When perovskite LaInO3 is calculated with vdW-DF-cx, the energy of formation is -2.64 eV per atom.
When TaCl4 (C2/m) is measured, the formation enthalpy is -705 kJ/mol, or -1.461 eV/atom (monoclinic, 298 K). We ran revPBE on TaCl4 [C2/m, monoclinic] and found that its energy of formation is -1.29 eV per atom.
We ran r2SCAN meta-GGA on half-Heusler MnNiSb and found that its energy of formation is -0.38 eV per atom.
When Na2CdSnS4 [C2, monoclinic] is calculated with r2SCAN meta-GGA, the energy of formation is -0.96 eV per atom.
When FeTe2 (Pnnm) is measured, the formation enthalpy is -17.2 kcal/mol (298 K). We ran GGA-PBEsol on marcasite FeTe2 [Pnnm, orthorhombic] and found that its energy of formation is -0.24 eV per atom.
When Pd2HfIn [Fm-3m] is calculated with GGA-PBE, the energy of formation is -0.68 eV per atom.
We ran optB86b-vdW on Li2Pt3B [P4332, cubic] and found that its energy of formation is -0.55 eV per atom.
In experiments on SrS (Fm-3m), the formation enthalpy is -468.6 kJ/mol. We ran optB86b-vdW on rock-salt SrS and found that its energy of formation is -2.31 eV per atom.
In the lab, CaMg(CO3)2 (R-3) shows a formation enthalpy of -2326.3 kJ/mol, or -2.411 eV/atom (298.15 K). We ran optB86b-vdW on dolomite CaMg(CO3)2 and found that its energy of formation is -2.31 eV per atom.
When CoB [Pnma, orthorhombic] is calculated with rVV10, the energy of formation is -0.33 eV per atom.
We ran r²SCANh on scheelite HfGeO4 and found that its energy of formation is -2.85 eV per atom.
We ran r²SCAN+D4 on α-BiTaO4 and found that its energy of formation is -2.47 eV per atom.
Measurements on YSb (Fm-3m) find a formation enthalpy of -53 kcal/mol (NaCl type). When rock-salt YSb [Fm-3m] is calculated with r2SCAN meta-GGA, the energy of formation is -1.40 eV per atom.
Experimentally, SbSeI (Pnma) has a formation enthalpy of -77.31 kJ/mol (powder, 298 K, electromotive force). We ran GGA-PBE on SbSeI [Pnma] and found that its energy of formation is -0.32 eV per atom.
We ran OFR2 on Nb2SnC MAX phase [P63/mmc] and found that its energy of formation is -0.51 eV per atom.
When DyNiSb [F-43m, cubic] is calculated with HSE06, corrected for spin-orbit coupling, the energy of formation is -1.08 eV per atom.
We ran HSEsol on rhombohedral CsGeBr3 [R3m] and found that its energy of formation is -1.20 eV per atom.
We ran PBE0 on La2Ti2O7 [P21, monoclinic] and found that its energy of formation is -3.52 eV per atom.
We ran optB88-vdW on PbVO2(SeO3)F [Pbca, orthorhombic] and found that its energy of formation is -1.88 eV per atom.
When Ag5IO6 [R-3c, rhombohedral] is calculated with GGA-PBEsol, the energy of formation is -0.18 eV per atom.
We ran GGA-PBEsol on Cs2HgSe2 [Pbam] and found that its energy of formation is -0.87 eV per atom.
We ran vdW-DF2 on MnGeP2 [I-42d] and found that its energy of formation is -0.16 eV per atom.
Experiment gives NaClO3 (P213) a formation enthalpy of -365 kJ/mol (298 K). When cubic NaClO3 is calculated with DFT-LDA, the energy of formation is -0.99 eV per atom.
We ran HSE06, corrected for spin-orbit coupling on foordite SnNb2O6 and found that its energy of formation is -2.43 eV per atom.